Compound & Space group & experiment & Theory & Result \\
\hline
Li$_2$BiNbO$_6$ & R-3 & - & PBE & single-crystal elastic constant C13 84.00 GPa; single-crystal elastic constant C33 191.0 GPa; single-crystal elastic constant C44 86.11 GPa; ν$_{VRH}$ 0.241; aggregate compressional wave velocity V$_P$ 6.069 km/s; S-wave velocity of the polycrystalline material 3.545 km/s \\
SnSi$_9$ & I-4 & - & PBEsol & single-crystal elastic constant C13 58.29 GPa; single-crystal elastic constant C33 143.5 GPa; single-crystal elastic constant C44 67.77 GPa; ν$_{VRH}$ 0.233; Vickers hardness (empirical model) 8.459 GPa; aggregate compressional wave velocity V$_P$ 7.442 km/s \\
NaCaLaCl$_6$ & P312 & - & AM05 & single-crystal elastic constant C13 24.09 GPa; single-crystal elastic constant C33 33.92 GPa; single-crystal elastic constant C44 16.27 GPa \\
L10 PtZn & P4/mmm & - & PBEsol & single-crystal elastic constant C13 174.4 GPa; single-crystal elastic constant C33 242.4 GPa; single-crystal elastic constant C44 90.88 GPa; ν$_{VRH}$ 0.338; aggregate compressional wave velocity V$_P$ 4.430 km/s; S-wave velocity of the polycrystalline material 2.192 km/s \\
MgZnSn$_2$O$_6$ & R3 & - & r²SCAN+rVV10 & single-crystal elastic constant C13 97.21 GPa; single-crystal elastic constant C33 240.2 GPa; single-crystal elastic constant C44 57.08 GPa; ν$_{VRH}$ 0.315; aggregate compressional wave velocity V$_P$ 6.507 km/s; S-wave velocity of the polycrystalline material 3.379 km/s \\
InAlSb$_2$ & P3m1 & - & LDA & single-crystal elastic constant C13 26.21 GPa; single-crystal elastic constant C33 105.6 GPa; single-crystal elastic constant C44 21.18 GPa; ν$_{VRH}$ 0.280; Vickers hardness (empirical model) 3.982 GPa; aggregate compressional wave velocity V$_P$ 4.084 km/s \\
Al3P2As & P3m1 & - & PBEsol & single-crystal elastic constant C13 43.72 GPa; single-crystal elastic constant C33 157.7 GPa; single-crystal elastic constant C44 38.36 GPa \\
Cd$_2$BeSeTe$_2$ & P3m1 & - & PBE & single-crystal elastic constant C13 28.64 GPa; single-crystal elastic constant C33 90.09 GPa; single-crystal elastic constant C44 14.98 GPa; ν$_{VRH}$ 0.320; aggregate compressional wave velocity V$_P$ 3.529 km/s; S-wave velocity of the polycrystalline material 1.815 km/s \\
MgSc2SiO6 & P-6m2 & - & PBE & single-crystal elastic constant C13 111.9 GPa; single-crystal elastic constant C33 197.7 GPa; single-crystal elastic constant C44 102.5 GPa; ν$_{VRH}$ 0.362; aggregate compressional wave velocity V$_P$ 7.846 km/s; S-wave velocity of the polycrystalline material 3.650 km/s \\
Pb2SnTiO6 & P4mm & - & PBE & single-crystal elastic constant C13 53.26 GPa; single-crystal elastic constant C33 52.46 GPa; single-crystal elastic constant C44 17.27 GPa; ν$_{VRH}$ 0.316; aggregate compressional wave velocity V$_P$ 3.800 km/s; S-wave velocity of the polycrystalline material 1.972 km/s \\
Mg$_2$SnSiN$_4$ & I-4 & - & r²SCAN & single-crystal elastic constant C13 134.3 GPa; single-crystal elastic constant C33 200.1 GPa; single-crystal elastic constant C44 133.4 GPa; ν$_{VRH}$ 0.274; aggregate compressional wave velocity V$_P$ 7.937 km/s; S-wave velocity of the polycrystalline material 4.427 km/s \\
InScN$_2$ & P-4m2 & - & PBEsol & single-crystal elastic constant C13 122.9 GPa; single-crystal elastic constant C33 166.1 GPa; single-crystal elastic constant C44 60.87 GPa \\
wurtzite aluminum antimonide & P6$_3$mc & AlSb (F-43m): Poisson's ratio = 0.268 (isotropic average of measured elastic constants), longitudinal speed of sound = 4.91 km/s; AlSb (zinc blende, F-43m): microindentation hardness = 400 kgf/mm² (20 g load, PMT-3 microhardness tester) & PBEsol & single-crystal elastic constant C13 26.54 GPa; single-crystal elastic constant C33 109.7 GPa; single-crystal elastic constant C44 22.83 GPa; ν$_{VRH}$ 0.275; Vickers hardness (empirical model) 4.285 GPa; aggregate compressional wave velocity V$_P$ 4.644 km/s \\
Li$_2$GeMoO$_6$ & R-3 & - & PBEsol & single-crystal elastic constant C13 108.6 GPa; single-crystal elastic constant C33 292.4 GPa; single-crystal elastic constant C44 112.8 GPa; ν$_{VRH}$ 0.228; aggregate compressional wave velocity V$_P$ 7.927 km/s; S-wave velocity of the polycrystalline material 4.707 km/s \\
WAs & I4$_1$md & - & PBEsol & single-crystal elastic constant C13 171.3 GPa; single-crystal elastic constant C33 270.2 GPa; single-crystal elastic constant C44 80.47 GPa \\
CdHgTe$_2$ & P4/mmm & - & r²SCAN+rVV10 & single-crystal elastic constant C13 36.24 GPa; single-crystal elastic constant C33 96.71 GPa; single-crystal elastic constant C44 18.29 GPa; ν$_{VRH}$ 0.323; aggregate compressional wave velocity V$_P$ 3.222 km/s; S-wave velocity of the polycrystalline material 1.648 km/s \\